When Sc₂Mg₃In (Fmmm) is calculated with r²SCAN, the K0 is 54 GPa. We ran r²SCAN on BaAg₁₀Zn₂ (Fmmm) and found that its K0 is 77 GPa. We ran r2SCAN+U on Bi₂InCrO₆ (P2₁/c) and found that its K0 is 168 GPa. When Ba₂CoIr₃O₁₂ (C2/m) is calculated with r2SCAN+U, the K0 is 113 GPa. When Rb2NaAlCl6 (Fm-3m) is calculated with r2SCAN+rVV10, the K0 is 29 GPa. When CoRh₅Zn₄ (P4/mmm) is calculated with r²SCAN, the K0 is 201 GPa. We ran r²SCAN on ordered CaGe₀.₅Si₀.₅ (P2₁/m) and found that its K0 is 54 GPa. When VMn4Ga3 (P4/mmm) is calculated with r²SCAN, the K0 is 94 GPa. We ran r2SCAN+rVV10 on C₃H₆N₈Na₂O₄ (P1̄) and found that its K0 is 27 GPa. When Ca₄Sb₂S (I4̄2d) is calculated with r2SCAN+rVV10, the K0 is 41 GPa. When MoCoAs₂ (P6₃/mmc) is calculated with r²SCAN, the K0 is 171 GPa. We ran r²SCAN on SrSiO₃ (strontium metasilicate) (P2₁2₁2₁) and found that its K0 is 64 GPa. Measurements on SrSiO3 (Pm-3m) find a bulk modulus of 211 GPa (diamond-anvil cell P-V data). When Bi2MnGaO6 (P1) is calculated with r2SCAN+U, the K0 is 103 GPa. When V2CuAl (P21/m) is calculated with r²SCAN, the K0 is 161 GPa. We ran r²SCAN on TaNb₂Al₂ (P4/mbm) and found that its K0 is 173 GPa. We ran r2SCAN+rVV10 on MgCd4Te5 (I-4m2) and found that its K0 is 42 GPa. When NbS₂ (niobium disulfide) (R3̄m) is calculated with r2SCAN+rVV10, the K0 is 47 GPa. As measured, NbS2 (phase not stated) has a bulk modulus of 57 GPa. We ran r²SCAN on CaGa₂As₂ (P6₃/mmc) and found that its K0 is 62 GPa. We ran r²SCAN on RhZn₃ (I4/mmm) and found that its K0 is 150 GPa. We ran r²SCAN on MgPd₉Bi₂ (P4/mmm) and found that its K0 is 144 GPa. We ran r2SCAN+U on NiPtSbO6 (P42nm) and found that its K0 is 211 GPa. When kyanite (Al₂SiO₅) is calculated with r²SCAN, the K0 is 192 GPa. Measurements on it find a bulk modulus of 189 GPa (kyanite, isothermal, Birch-Murnaghan fit with pressure derivative 2.4, poorly constrained, synchrotron powder X-ray diffraction). When AgIn (Pmmn) is calculated with r²SCAN, the K0 is 67 GPa. We ran r2SCAN+rVV10 on CaYBiSe4 (P2/m) and found that its K0 is 45 GPa. When Mg2Rh4Ga3 (C2/m) is calculated with r²SCAN, the K0 is 142 GPa. We ran r²SCAN on Sc₃RuC₄ (Immm) and found that its K0 is 193 GPa. When W₂CoNiP₄ (P3̄m1) is calculated with r²SCAN, the K0 is 218 GPa. We ran r²SCAN on Na₂Cd(SeO₄)₂·2H₂O (P2₁/c) and found that its K0 is 39 GPa. We ran r²SCAN on Mg2GeSe4 (Pnma) and found that its K0 is 48 GPa. When Sc₂Mg₃Ni₂ (Cmmm) is calculated with r²SCAN, the K0 is 60 GPa. When Hf₃Zr₃MnBi₂ (P6̄2m) is calculated with r²SCAN, the K0 is 105 GPa. We ran r²SCAN on Ba2Ga3Ge (Fmmm) and found that its K0 is 45 GPa.